First-principles data

Q: What does B3LYP give for NaInO₂ [R3̄m]?
A: The unit-cell parameter a is 3.271 Å and the c is 16.491 Å.
In experiments on NaInO2 (R-3m), a = 3.235, c = 16.35 Å (CsCl2I type).

Q: What does RPBE give for NaCl-type SmTe (4f electrons in the valence)?
A: The formation enthalpy is -1.64 eV/atom.

Q: What does HSEsol give for hexagonal La₂O₃ [P3̄m1]?
A: The formation enthalpy is -3.59 eV/atom.
Experiment gives it a formation enthalpy of -1790 kJ/mol (298 K).

Q: What does AFQMC give for cubic perovskite KZnF₃ (on the r2SCAN structure) (remark: in a supercell of 5 atoms, carried to the infinite crystal by the RPA)?
A: The cell volume per atom is 13.3 Å³/atom.
Experimentally, it has a volume of 13.29 Å³/atom (diffraction).

Task: estimate the HSE06+D3 result for orthorhombic TbMnO₃.
Answer: cell volume per atom 11.1 Å³/atom
Measurements on it find a volume of 11.43 Å³/atom (diffraction).

Task: estimate the MACE-MPA-0 (a learned potential that was trained on PBE), at its own relaxed structure and not DFT's result for HoIr2 [Fd-3m].
Answer: cell volume per atom 18.0 Å³/atom
In experiments on it, the volume is 17.60 Å³/atom (diffraction).

Q: What does PBE give for scheelite LiGdF₄?
A: The m_spin(Gd) is 6.83 μ_B.

Task: estimate the MS2 result for Ta [Im3̄m].
Answer: isotropic shear modulus 67.5 GPa, E_iso 183 GPa, isotropic Poisson ratio ν 0.354, single-crystal elastic constant C11 284 GPa, single-crystal elastic constant C12 172 GPa and single-crystal elastic constant C13 172 GPa
Experimentally, it has a shear modulus of 70 GPa, a Young's modulus of 186 GPa (body-centered cubic, 298 K), a Poisson's ratio of 0.3386 (298 K, quasi-isotropic), a C11 of 260.23 GPa (cubic, single crystal, 298 K) and a C12 of 158.2 GPa (0 K, adiabatic).